1. KNa2SbS4 [I-42m, #121]: r2SCAN ρ 2.771 g/cm^3, nearest-neighbor distance averaged over all atoms 2.602 angstrom, lattice parameter a 7.172 angstrom, c-axis length 7.808 angstrom, mean Na–neighbor distance (4 nearest neighbors) 2.906 angstrom, mean K–neighbor distance (4 nearest neighbors) 3.260 angstrom
2. Zn3CdS4 [P-43m]: PBEsol ρ 4.425 g/cm^3, nearest-neighbor distance averaged over all atoms 2.353 angstrom, lattice parameter a 5.473 angstrom, mean Cd–neighbor distance (4 nearest neighbors) 2.487 angstrom, mean Zn–neighbor distance (4 nearest neighbors) 2.333 angstrom
3. Rb2Cu2Ti2PN3 [Fmm2, #42]: PBEsol ρ 4.261 g/cm^3, nearest-neighbor distance averaged over all atoms 2.191 angstrom, lattice parameter a 7.313 angstrom, lattice parameter b 7.332 angstrom, c-axis length 13.57 angstrom, mean N–neighbor distance (4 nearest neighbors) 2.020 angstrom
4. CdMgAl3GaO8 [R3m]: PBEsol ρ 4.809 g/cm^3, nearest-neighbor distance averaged over all atoms 1.946 angstrom, lattice parameter a 5.844 angstrom, c-axis length 14.55 angstrom, mean Ga–neighbor distance (6 nearest neighbors) 2.001 angstrom, mean Al–neighbor distance (6 nearest neighbors) 1.934 angstrom
5. K2H4O2BrCl5 [P1, #1]: PBEsol ρ 1.798 g/cm^3, nearest-neighbor distance averaged over all atoms 1.758 angstrom, lattice parameter a 4.267 angstrom, lattice parameter b 8.600 angstrom, c-axis length 9.381 angstrom, mean Br–neighbor distance (2 nearest neighbors) 2.396 angstrom
6. Fe2CoPt2Mn2Ni [C2/m, #12]: PBE ρ 11.45 g/cm^3, nearest-neighbor distance averaged over all atoms 2.617 angstrom, lattice parameter a 9.114 angstrom, lattice parameter b 5.367 angstrom, c-axis length 5.234 angstrom, lattice parameter β (conventional cell) 124.3 deg
7. SnSi3GeC3 [Cm, #8]: r2SCAN ρ 4.551 g/cm^3, nearest-neighbor distance averaged over all atoms 1.989 angstrom, lattice parameter a 11.25 angstrom, lattice parameter b 3.407 angstrom, c-axis length 6.022 angstrom, lattice parameter β (conventional cell) 99.71 deg
8. ScBiAlGaO6 [R3, #146]: PBEsol ρ 6.833 g/cm^3, nearest-neighbor distance averaged over all atoms 1.980 angstrom, lattice parameter a 5.299 angstrom, c-axis length 13.39 angstrom, mean Al–neighbor distance (6 nearest neighbors) 1.932 angstrom, mean Ga–neighbor distance (6 nearest neighbors) 2.003 angstrom
9. W3MoTe7Se [Pm, #6]: PBE+D3(BJ) ρ 9.329 g/cm^3, nearest-neighbor distance averaged over all atoms 2.716 angstrom, lattice parameter a 6.215 angstrom, lattice parameter b 3.459 angstrom, mean Te–neighbor distance (3 nearest neighbors) 2.749 angstrom, mean Se–neighbor distance (3 nearest neighbors) 2.646 angstrom
10. orthorhombic β-LiAlO2: r2SCAN ρ 2.725 g/cm^3, nearest-neighbor distance averaged over all atoms 1.812 angstrom, lattice parameter a 5.259 angstrom, lattice parameter b 6.259 angstrom, c-axis length 4.881 angstrom, mean Al–neighbor distance (4 nearest neighbors) 1.765 angstrom [experiment: density = 2.685 g/cm³ (β, orthorhombic), a = 5.28, b = 6.3, c = 4.9 Å (on the paper's own axes)]
11. La8O4Se7S [P1]: PBEsol ρ 6.206 g/cm^3, nearest-neighbor distance averaged over all atoms 2.624 angstrom, lattice parameter a 7.349 angstrom, lattice parameter b 7.384 angstrom, c-axis length 8.808 angstrom, mean Se–neighbor distance (4 nearest neighbors) 3.026 angstrom
12. Hf3ZrC4 [Pm-3m, #221]: PBEsol ρ 11.35 g/cm^3, nearest-neighbor distance averaged over all atoms 2.311 angstrom, lattice parameter a 4.622 angstrom, mean Zr–neighbor distance (6 nearest neighbors) 2.311 angstrom, mean Hf–neighbor distance (6 nearest neighbors) 2.311 angstrom
13. LiSbTiSnO6 [R3, #146]: PBE ρ 5.345 g/cm^3, nearest-neighbor distance averaged over all atoms 2.029 angstrom, lattice parameter a 5.483 angstrom, c-axis length 14.01 angstrom, mean Sn–neighbor distance (6 nearest neighbors) 2.103 angstrom, mean Ti–neighbor distance (6 nearest neighbors) 1.996 angstrom
14. Al3InSb4 [P-43m]: PBE ρ 4.493 g/cm^3, nearest-neighbor distance averaged over all atoms 2.722 angstrom, lattice parameter a 6.319 angstrom, mean In–neighbor distance (4 nearest neighbors) 2.831 angstrom, mean Al–neighbor distance (4 nearest neighbors) 2.706 angstrom
15. Sn3SeS5 [R3, #146]: PBE+D3(BJ) ρ 4.764 g/cm^3, nearest-neighbor distance averaged over all atoms 2.595 angstrom, lattice parameter a 6.401 angstrom, c-axis length 17.55 angstrom, mean S–neighbor distance (3 nearest neighbors) 2.589 angstrom, mean Se–neighbor distance (3 nearest neighbors) 2.701 angstrom
16. K8SbP5 [Amm2]: PBE ρ 2.147 g/cm^3, nearest-neighbor distance averaged over all atoms 2.941 angstrom, lattice parameter a 15.36 angstrom, lattice parameter b 5.045 angstrom, c-axis length 11.76 angstrom, mean nearest-neighbour distance of Sb 2.526 angstrom
17. Lu2Si4TaNbO16 [P-4m2, #115]: PBEsol ρ 6.399 g/cm^3, nearest-neighbor distance averaged over all atoms 1.714 angstrom, lattice parameter a 6.591 angstrom, c-axis length 5.927 angstrom, mean Nb–neighbor distance (8 nearest neighbors) 2.121 angstrom, mean Ta–neighbor distance (8 nearest neighbors) 2.119 angstrom
18. Cs2Pd3Se4 [Fmmm, #69]: PBE ρ 5.352 g/cm^3, nearest-neighbor distance averaged over all atoms 2.779 angstrom, lattice parameter a 6.643 angstrom, lattice parameter b 11.28 angstrom, c-axis length 14.93 angstrom, mean Pd–neighbor distance (4 nearest neighbors) 2.490 angstrom
19. D03 Fe3Ni: PBEsol ρ 8.460 g/cm^3, nearest-neighbor distance averaged over all atoms 2.434 angstrom, lattice parameter a 5.621 angstrom, mean Fe–neighbor distance (8 nearest neighbors) 2.434 angstrom, mean Ni–neighbor distance (8 nearest neighbors) 2.434 angstrom
20. Al5InP3As3 [P1, #1]: PBE ρ 3.411 g/cm^3, nearest-neighbor distance averaged over all atoms 2.423 angstrom, lattice parameter a 6.962 angstrom, lattice parameter b 6.962 angstrom, c-axis length 6.971 angstrom, mean Al–neighbor distance (4 nearest neighbors) 2.441 angstrom
21. SnPbSi3CGe4 [Cm, #8]: PBE ρ 5.317 g/cm^3, nearest-neighbor distance averaged over all atoms 2.306 angstrom, lattice parameter a 20.87 angstrom, lattice parameter b 3.891 angstrom, c-axis length 5.677 angstrom, lattice parameter β (conventional cell) 105.0 deg
22. CdZnAl3GaO8 [R3m, #160]: PBEsol ρ 5.277 g/cm^3, nearest-neighbor distance averaged over all atoms 1.945 angstrom, lattice parameter a 5.847 angstrom, c-axis length 14.56 angstrom, mean Ga–neighbor distance (6 nearest neighbors) 2.001 angstrom, mean Al–neighbor distance (6 nearest neighbors) 1.935 angstrom
23. In5AlN4As2 [Cm, #8]: PBE ρ 5.996 g/cm^3, nearest-neighbor distance averaged over all atoms 2.187 angstrom, lattice parameter a 14.07 angstrom, lattice parameter b 3.655 angstrom, c-axis length 9.049 angstrom, lattice parameter β (conventional cell) 106.2 deg
24. NaNbO3 [C2/c, #15]: r2SCAN ρ 3.937 g/cm^3, nearest-neighbor distance averaged over all atoms 1.991 angstrom, lattice parameter a 5.560 angstrom, lattice parameter b 9.013 angstrom, c-axis length 11.06 angstrom, lattice parameter β (conventional cell) 93.91 deg [experiment: NaNbO3 (lueshite, Pbcm): density = 4.44 g/cm³]